Sm3Rh2 (R-3): theory against experiment

### Volume
| source | value | notes |
|---|---|---|
| DFT-PBE | 24.81 Å³/atom | calculated |
| DFT (r2SCAN) | 24.41 Å³/atom | calculated |
| experiment | 24.08 Å³/atom | diffraction |